Simulation summary

According to MS-PBEl, Cl$_{4}$H$_{2}$Si$_{2}$ [P2$_{1}$/c, monoclinic] ([001] axis strained uniaxially by +1%) (remark: doubtful) has a direction-averaged hole mass m$_{h}$ (harmonic mean) of 7.337 m_e. According to EV93, Cd$_{2}$MgTe$_{3}$ [Cc, monoclinic] has an average electron effective mass of 0.15 m_e. At the MACE-MPA-0 (machine-learned potential) level, CrRh$_{2}$ [I4/mmm, tetragonal] (remark: without LO-TO splitting) shows a highest phonon wavenumber at q = 0 (without LO–TO splitting) of 243 cm-1. According to rVV10, Si2H6O2S [Cmcm] has an E$_{f}$ of -0.27 eV atom⁻¹. At the r2SCAN level, S$_{4}$Sn$_{3}$Te$_{4}$Ti [C2, monoclinic] shows an a of 12.93 angstrom, a b-axis length of 7.799 angstrom, a unit-cell edge length c of 7.721 angstrom, a crystal density of 5.155 g/cm^3, an average nearest-neighbour interatomic distance of 2.630 angstrom and a ∠(a, c) of the conventional cell of 120.4 °. According to r2SCAN, Ag$_{2}$Ga$_{2}$SSe$_{3}$ [P1, triclinic] has a volume of 23.9 Å3/atom. According to vdW-DF-cx, double perovskite Ba2MnWO6 [Fm-3m] (remark: not the ground state) has a largest single-site spin moment (m$_{max}$) of 4.417 μB. Experimentally, Ba2MnWO6 (Fm-3m) has an ordered moment of 4.5 μB (cubic double perovskite, for Mn, 2 K, neutron powder diffraction). At the PBEsol level, Ge$_{3}$Mg$_{2}$ [C2/m, monoclinic] shows an E$_{f}$ of -0.03 eV atom⁻¹.